Simulation summary

Calculations on rhombohedral FeAuC₂N₂ (space group R3m) with r²SCAN yield a computed energy gap of 0.00 eV.

With r²SCANh, we obtain for tetragonal CrSrO₂ (space group P4/mmm) an E_g (r2SCANh) of 1.69 eV and a minimum direct gap minus fundamental gap from r2SCANh of 0.51 eV.

Calculations on ReO3 (space group Cmcm) with GGA-PBE yield a theoretical density of 6.66 g/cm^3, an E_compound − E_competing phases of 192 meV/atom, an E_coh per atom of 5.78 eV per atom and a total density of states (TDOS) at E_F of 0.39 per eV per atom. Measurements on ReO3 (Pm-3m) find a density of 7.4 g/cm³.

Calculations on tetragonal MnThAsN (space group P4/nmm) with r²SCAN+rVV10 yield a maximum local magnetic moment of 3.86 μB, a magnetization of 0.00 T and a lowest energy among non-FM spin configurations, referenced to FM of -480.2 meV per magnetic atom.

Calculations on Zn3AsI3 (space group Pm) with r²SCAN yield a theoretical density of 4.95 g/cm^3, an E_compound − E_competing phases of -11 meV/atom and an E_coh per atom of 2.13 eV per atom.

With r²SCAN+rVV10, we obtain for sylvanite (AuAgTe₄) a magnetic moment per atom of 0.00 Bohr magnetons per atom.

With r²SCAN+rVV10, we obtain for Rb2Tl8S5 (space group I422) a magnetic moment per atom of 0.00 Bohr magnetons per atom.

Calculations on orthorhombic Li₅BO₄ (space group Aea2) with r²SCAN+rVV10 yield a theoretical density of 2.31 g/cm^3 and an E_coh per atom of 4.79 eV per atom.

With HSE, we obtain for LiCu3HfSe4 (space group P-43m) a computed energy gap of 2.75 eV.

With r²SCANh, we obtain for CaLu2O4 (space group Fd-3m) a computed energy gap of 5.18 eV.

With derived from G0W0 from HSE06, we obtain for Cs2PbCl2F4 (space group I4/mmm) a G₀W₀ quasiparticle gap opening relative to HSE06 of 1.94 eV.

With HSE06, on r²SCAN+rVV10's cells, we obtain for hexagonal ordered KW₁.₅Mo₁.₅Te₃ (space group P-6) a dE_g/d(ln V) (HSE06) of -0.03 eV and a pressure coefficient of the HSE06 band gap of 1.0 meV per GPa.

Calculations on orthorhombic Ni₂AgLiF₆ (space group Immm) with GGA-PBEsol yield a theoretical density of 5.20 g/cm^3.

With r²SCAN, we obtain for Cr3Si-type RhNb₃ a magnetic moment per atom of 0.00 Bohr magnetons per atom.

With r²SCAN, we obtain for tetragonal ZrMgGe (space group P4/nmm) a theoretical density of 5.45 g/cm^3, an E_compound − E_competing phases of 69 meV/atom, an E_coh per atom of 4.31 eV per atom and a total density of states (TDOS) at E_F of 0.36 per eV per atom.

Calculations on cubic Ru₄PrP₁₂ (space group Im-3) with GGA-PBE yield a theoretical density of 5.72 g/cm^3, an E_compound − E_competing phases of 0 meV/atom and a total density of states (TDOS) at E_F of 0.27 per eV per atom.

With r²SCAN+rVV10, we obtain for Ba6N3Br2Cl (space group P-3m1) a formation energy of -1.55 eV per atom.

With a learned potential, on a structure that the potential relaxed and DFT didn't, we obtain for orthorhombic VTiNaO₅ (space group Pmn2₁) a volume after relaxation with a machine-learning interatomic potential instead of DFT of 12.39 A^3/atom, an E_f (MLIP energy and geometry, not DFT-relaxed) of -2.676 eV per atom and a ΔE_MLIP vs. competing phases (MLIP-relaxed, not DFT-relaxed) of 52 meV/atom.

Calculations on rhombohedral Cr₃SbS₆ (space group R3) with r²SCAN yield an atomic volume of 19.0 A^3/atom.

Calculations on Ti2RuSn (space group F-43m) with GGA-PBE yield a magnetic moment per atom of 0.50 Bohr magnetons per atom.

With GGA-PBE, we obtain for filled beta-cristobalite-type CsTaN2 (space group Fd-3m) a magnetic moment per atom of 0.00 Bohr magnetons per atom.

Calculations on monoclinic PuLuBa₂O₆ (space group C2/m) with r²SCAN yield a formation energy of -3.38 eV per atom.

With r²SCAN+D4, we obtain for rhombohedral P₅Cl₃O₁₀ (space group R3) a computed energy gap of 4.58 eV.

With r²SCAN0, we obtain for cubic SiO₂ (space group Pn-3m) a magnetic moment per atom of 0.00 Bohr magnetons per atom.

With r²SCAN, we obtain for monoclinic VBi₂NaO₆ (space group P2₁) an E_compound − E_competing phases of -8 meV/atom.

Calculations on cubic InBr (space group Pm-3m) with r²SCAN+rVV10 yield a theoretical density of 5.35 g/cm^3 and an E_coh per atom of 2.76 eV per atom. Experimentally, InBr (orthorhombic, Cmcm) has a density of 4.96 g/cm³.

With r²SCAN+U, we obtain for Na2NiFeF7 (space group Imma) a magnetic moment per atom of 0.27 Bohr magnetons per atom. When it is measured, the saturation moment per atom is 0.209 μB (weberite type, single crystal).

Calculations on cubic IrRbCs₂O₆ (space group Fm-3m) with GGA-PBEsol yield an atomic volume of 18.8 A^3/atom.

With GGA-PBE, we obtain for tetragonal AgO (space group P4/mmm) an atomic volume of 13.4 A^3/atom. Measurements on AgO (C2/c) find a volume of 13.31 Å³/atom (diffraction).

With HSE, we obtain for NaHfON (space group R-3m) a computed energy gap of 4.79 eV.

With r²SCAN, we obtain for trigonal Ti₂Sc₂C (space group P-3m1) a theoretical density of 3.75 g/cm^3, an E_compound − E_competing phases of 76 meV/atom, an E_coh per atom of 5.38 eV per atom and a total density of states (TDOS) at E_F of 0.63 per eV per atom.

With HSE, we obtain for Ba3Pd2O5 (space group Immm) a computed direct band gap of 1.56 eV.